Calculated properties

monoclinic Cd2P3I (#15) | PBEsol | lattice parameter a 8.216 Å | cell parameter along the b axis 9.260 Å | length of lattice vector c 7.477 Å | mass density 5.267 g/cm3 | mean distance to the closest neighbouring atom 2.452 Å | lattice angle β of the conventional cell 99.66 ° [expt.: a = 8.255, b = 9.304, c = 7.514 Å (on the paper's own axes)]
orthorhombic NaY2CuS4 (#63) | PBEsol | lattice parameter a 3.854 Å | cell parameter along the b axis 12.88 Å | length of lattice vector c 13.47 Å
orthorhombic B5P3As2 (#44) | r2SCAN | lattice parameter a 3.276 Å | cell parameter along the b axis 16.39 Å | length of lattice vector c 4.631 Å
Nb, (110) thin film, thickness ≈ 12 Å | PBE | lattice parameter a 3.308 Å | cell parameter along the b axis 4.678 Å | mean distance to the closest neighbouring atom 2.795 Å | vertical height h between the lowest and highest atoms 9.131 Å
trigonal TaSiC2 (#156), In_Ta (site 2 of 4), doped with 8.33% indium | r2SCAN | lattice parameter a 3.219 Å | length of lattice vector c 21.98 Å | average distance from the impurity site to the 4 nearest atoms 2.220 Å | ΔV_atom/V_atom 0.657 %
L10 FePt (P4/mmm) | PBEsol | lattice parameter a 2.684 Å | length of lattice vector c 3.717 Å | mass density 15.55 g/cm3 | mean distance to the closest neighbouring atom 2.657 Å | shortest interatomic contact 2.657 Å [expt.: a = 2.724, c = 3.72 Å (X-ray diffraction); FePt (tetraferroplatinum, tetragonal, P4/mmm): density 15.16 g/cm³]
GaSe (P-6m2) | PBE+D3(BJ) | lattice parameter a 3.780 Å | length of lattice vector c 15.87 Å [expt.: a = 3.755 Å]
CaIn2 (Cmcm), Pb substituting for In, under +1% of biaxial strain in the (10-10) plane, 25% Pb | PBEsol | lattice parameter a 4.923 Å | cell parameter along the b axis 8.805 Å | length of lattice vector c 7.714 Å | average distance from the impurity site to the 10 nearest atoms 3.328 Å | ΔV_atom/V_atom 4.917 %
rhombohedral Mg3ZnSe4 (#166) | PBEsol | lattice parameter a 3.823 Å | length of lattice vector c 37.45 Å | mass density 4.772 g/cm3 | mean distance to the closest neighbouring atom 2.692 Å | shortest interatomic contact 2.657 Å
InBPAs (P3m1) | PBEsol | lattice parameter a 3.713 Å | length of lattice vector c 6.393 Å
anatase (TiO2) | PBEsol | lattice parameter a 3.765 Å | length of lattice vector c 9.549 Å | mass density 3.918 g/cm3 | mean distance to the closest neighbouring atom 1.926 Å | shortest interatomic contact 1.926 Å [expt.: a = 3.785, c = 9.513 Å (anatase, powder, diffraction database), density 3.84 g/cm³ (anatase, specific gravity)]
tetragonal Zn2SSe (#121) | PBEsol | lattice parameter a 5.494 Å | length of lattice vector c 21.95 Å
orthorhombic Sn2S3Se (#44), Fe_Sn (next to 4 S and 2 Se), 1 in every 8 substituted | PBEsol | lattice parameter a 7.356 Å | cell parameter along the b axis 7.342 Å | length of lattice vector c 10.33 Å | average distance from the impurity site to the 6 nearest atoms 2.343 Å | ΔV_atom/V_atom -3.060 %
orthorhombic K5RbS6 (#38) | PBE | lattice parameter a 5.991 Å | cell parameter along the b axis 14.98 Å | length of lattice vector c 8.609 Å
monoclinic Ga4Al3As7 (#8) | r2SCAN | lattice parameter a 6.947 Å | cell parameter along the b axis 4.010 Å | length of lattice vector c 23.03 Å
Fe3Sn, (0001) film, about 8 Å thick | PBEsol | lattice parameter a 5.352 Å | mean distance to the closest neighbouring atom 2.498 Å | vertical height h between the lowest and highest atoms 6.964 Å
LaNi2Ge2 (I4/mmm) | PBEsol | lattice parameter a 4.157 Å | length of lattice vector c 9.789 Å | mass density 7.882 g/cm3 | mean distance to the closest neighbouring atom 2.534 Å | shortest interatomic contact 2.365 Å [expt.: a = 4.186, c = 9.904 Å (ThCr2Si2-type body-centred tetragonal, 300 K, powder XRD)]
hexagonal NbMoS4 (#187) | PBE+D3(BJ) | lattice parameter a 3.226 Å | length of lattice vector c 11.97 Å
monoclinic Li2ZnGe2O6 (#3) | PBE | lattice parameter a 5.469 Å | cell parameter along the b axis 6.080 Å | length of lattice vector c 5.524 Å | mass density 3.315 g/cm3 | mean distance to the closest neighbouring atom 1.815 Å | lattice angle β of the conventional cell 119.1 °
ZrWS3Se (P3m1) | rev-vdW-DF2 | lattice parameter a 3.375 Å | length of lattice vector c 12.52 Å
rhombohedral CuCrS2 (#160), Ni_Cr, 1 in every 7 substituted | r2SCAN | lattice parameter a 3.514 Å | length of lattice vector c 18.24 Å | average distance from the impurity site to the 7 nearest atoms 2.472 Å | ΔV_atom/V_atom -0.511 %
TaNbP2 (Pmm2) | PBEsol | lattice parameter a 3.317 Å | cell parameter along the b axis 3.317 Å | length of lattice vector c 11.28 Å | mass density 8.984 g/cm3 | mean distance to the closest neighbouring atom 2.515 Å | shortest interatomic contact 2.513 Å
trigonal Pb2CdS2Se (#156) | PBEsol | lattice parameter a 4.112 Å | length of lattice vector c 10.03 Å
trigonal Pb2SnS2Se (#156) | PBE | lattice parameter a 4.254 Å | length of lattice vector c 10.45 Å | mass density 6.855 g/cm3 | mean distance to the closest neighbouring atom 2.957 Å | shortest interatomic contact 2.946 Å